HfGe (space group F-43m)
functional: CHGNet 0.3.0 (machine-learned potential)
remark: without LO-TO splitting
top zone-centre optical mode: 147 cm-1

ordered Sn0.5Ge0.5 (space group P6_3mc), under uniaxial strain of +1.6% in the [11-20] direction
functional: PET-OMat-S (machine-learned potential)
remark: without LO-TO splitting
top zone-centre optical mode: 220 cm-1

cubic TiSrO3 (space group Pm-3m), at a pressure of 4 GPa
functional: DFT (PBEsol)
remark: without LO-TO splitting
top zone-centre optical mode: 558 cm-1
lab value: TiSrO3 (cubic perovskite, Pm-3m) at ambient pressure: highest zone-centre phonon 544 cm⁻¹ (single crystal, 300 K, infrared ellipsometry)

In2GaSb3 (space group Cm)
functional: DFT (PBE)
remark: without LO-TO splitting
top zone-centre optical mode: 194 cm-1

ZrNbSi4 (space group Amm2)
functional: SevenNet-0 (machine-learned potential)
remark: without LO-TO splitting
top zone-centre optical mode: 362 cm-1

ScTiLa2O6 (space group P4/mmm)
functional: MACE-MPA-0 (machine-learned potential)
remark: without LO-TO splitting
top zone-centre optical mode: 673 cm-1

Ga3Sc3YN7 (space group I4mm)
functional: MACE-MPA-0 (machine-learned potential)
remark: without LO-TO splitting
top zone-centre optical mode: 725 cm-1

BaPd2Bi2 (space group P4/mmm)
functional: PET-OMat-S (machine-learned potential)
remark: without LO-TO splitting
top zone-centre optical mode: 153 cm-1

Sn2ZrTiO6 (space group P4mm)
functional: SevenNet-l3i5 (machine-learned potential)
remark: without LO-TO splitting
top zone-centre optical mode: 870 cm-1

Cd3Se2Te (space group Cmc2_1), -3.6% uniaxial deformation along [100], cell otherwise fixed
functional: bond-order (force field)
remark: without LO-TO splitting
top zone-centre optical mode: 236 cm-1

Bi2S3 (space group R-3m), +1.5% biaxial strain in the (0001) plane
functional: rev-vdW-DF2
remark: without LO-TO splitting
top zone-centre optical mode: 249 cm-1

SnSSe, isolated sheet, under an in-plane biaxial strain of -2%
functional: DFT (PBEsol)
remark: without LO-TO splitting
top zone-centre optical mode: 339 cm-1